Computed values

DFT-r2SCAN run on Ta2RaRb2O7 in I4/mmm finished: volume = 16 Å³ per atom
DFT-r2SCAN run on NbCoNaSe3 in P2_1/m finished: volume = 21 Å³ per atom
r²SCAN+rVV10 run on C16H19NO2 in P2_1 finished: volume = 9 Å³ per atom
DFT-r2SCAN run on HgRb2F5 in C2/c finished: volume = 20 Å³ per atom
r²SCAN+rVV10 run on C6H2Br2Cl3NO in P2_1/c finished: volume = 17 Å³ per atom [experiment: volume 17.71 Å³/atom (150 K, diffraction)]
DFT-r2SCAN run on Bi2SnZr6 in P-62m finished: volume = 24 Å³ per atom
DFT-r2SCAN run on Ba2Sn5Ge in I4mm finished: volume = 33 Å³ per atom
DFT-r2SCAN run on AlNi2La in P6_3/mmc finished: volume = 18 Å³ per atom
DFT-r2SCAN run on Cs3TmP2O8 in P-3m1 finished: volume = 17 Å³ per atom
DFT-r2SCAN run on Al3PdSr in Cmcm finished: volume = 21 Å³ per atom
r²SCAN+U run on Tl4FeF6 in P4/mnc finished: volume = 20 Å³ per atom
r²SCAN+rVV10 run on C32H20N4 in P-1 finished: volume = 10 Å³ per atom